ErPS4 (space group #141) | SevenNet-l3i5 (machine-learned potential) | volume per atom: 24 A^3/atom; vs measured: ErPS4 (I41/acd): volume = 22.22 Å³/atom (diffraction)
Co4CuAg (space group #123), SL with (m, n) = (1, 1) | SevenNet-0 (machine-learned potential) (remark: doubtful: it relaxed to a cell whose proportions differ from the given one's by over 8%) | volume per atom: 12 A^3/atom
MnCoGe (space group P63/mmc) | LDA | volume per atom: 11 A^3/atom
ScInN2 (space group P-4m2), 1 + 1 superlattice | SevenNet-0 (machine-learned potential) | volume per atom: 15 A^3/atom
TaNbCo8Cu2 (space group #115), SL with (m, n) = (2, 2) | r2SCAN | volume per atom: 12 A^3/atom
YLuNb2O8 (space group #5), SL with (m, n) = (1, 1) | HSE06 | volume per atom: 12 A^3/atom
Ti6InSn (space group #11), SL with (m, n) = (2, 2) | PBEsol | volume per atom: 17 A^3/atom
Ba2Pt2InSnGe4 (space group P4mm), 2 + 2 superlattice | PET-MAD-S 1.6 (machine-learned potential) | volume per atom: 24 A^3/atom
BiTaO4 (space group P2/c) | r2SCAN | volume per atom: 13 A^3/atom; vs measured: BiTaO4 (Pnna): volume = 13.72 Å³/atom (diffraction)
ErPdAsP (space group #129) | MACE-MPA-0 (machine-learned potential) | volume per atom: 19 A^3/atom
Rb2Pt3S4 (space group #69) | optB88-vdW | volume per atom: 25 A^3/atom; vs measured: volume = 25.59 Å³/atom (diffraction)
NbMoSe4 (space group #156), SL with (m, n) = (3, 3) | rev-vdW-DF2 | volume per atom: 21 A^3/atom
Hf3Pt2Ni (space group #11) | PBEsol | volume per atom: 17 A^3/atom
CrMoP2 (space group #164), SL with (m, n) = (1, 1) | PBEsol | volume per atom: 13 A^3/atom
Ti4MoCo3 (space group #123) | PBEsol | volume per atom: 13 A^3/atom
rock-salt TiN (space group Fm-3m) | r2SCAN | volume per atom: 10 A^3/atom; vs measured: volume = 9.49 Å³/atom (diffraction)